Calculated properties

At the DFT-r2SCAN level, MoZn7 (Fm-3m) shows a volume of 14.3 Å³/atom.

According to evGW0, Na2GeSeCl2 (Pmn2_1) has a theoretical band gap of 1.35 eV.

At the r2SCAN+rVV10 level, MgRu6P4 (P-6m2) shows a width of the hyperbolic range of photon energy of 0.00 eV, a chroma C* of 7, a lightness L* of 78, a redness a* of -1, a yellowness b* of 7 and a share of sunlight that a flat surface absorbs of 45 %.

According to DFT-r2SCAN, Ba2BiSbO6 (R-3) has an electronic permittivity of 4.90, a lowest optical vibration at Γ of 25 cm⁻¹ and a highest vibration at Γ, with the longitudinal shift of 684 cm⁻¹.

At the r2SCAN, from the optical spectrum level, CaMg (Pm-3m) (wavelength: 633, thickness: 10) shows a plasma energy of the free electrons of 6.01 eV.

According to DFT-HSE06, CsMgTaO4 (Pna21) has a theoretical band gap of 5.82 eV.

According to r2SCAN+D4, BiSI (Pmmn) has a formation energy of -0.46 eV/atom. Experimentally, BiSI (Pnma) has a formation enthalpy of -121.7 kJ/mol (powder, 298 K, EMF of concentration cells).

At the DFT-HSE06 level, rhombohedral aluminum carbide shows a theoretical band gap of 2.16 eV. In the lab, it shows a band gap of 2.3 eV (single crystal, optical absorption).

At the DFT-r2SCAN level, CdIn (P4/mmm) shows a density of 7.88 g/cm³, a cohesive energy of 1.70 eV/atom and a states at Fermi level of 0.41 per eV per atom.

According to DFT-r2SCAN, Y2Ir2In (Immm) has a volume of 21.5 Å³/atom.

At the DFT-PBEsol level, Ca7NiGe (P-6m2) (wavelength: 633, thickness: 10) shows a contrast of the reflectance between polarisations at 633 nm of 9 points, a mean absorption of a small sphere in water from 400 to 700 nm of 66.5 μm² per μm³, a mean absorption of a small sphere in water from 700 to 1350 nm of 8.0 μm² per μm³ and a mean ε2 of the transitions between bands from 800 to 2500 nm of 18.1.

At the DFT-r2SCAN level, LiBaSn3 (R-3m) shows a volume of 31.2 Å³/atom.

At the DFT-r2SCAN level, K6PdTe2 (P-62m) shows a formation energy of -0.77 eV/atom.

At the DFT-r2SCAN level, MgAu2Sn (P4/mmm) shows a density of 11.45 g/cm³, a cohesive energy of 3.25 eV/atom and a states at Fermi level of 0.314 per eV per atom.

At the PBEsol, at 0 K, by one route level, LiBe2BS4 (Pmn21) shows a spontaneous polarisation of 76.7 μC/cm².

According to DFT-r2SCAN, SrP3 (C2/m) has a density of 3.36 g/cm³ and a states at Fermi level of 0.01 per eV per atom.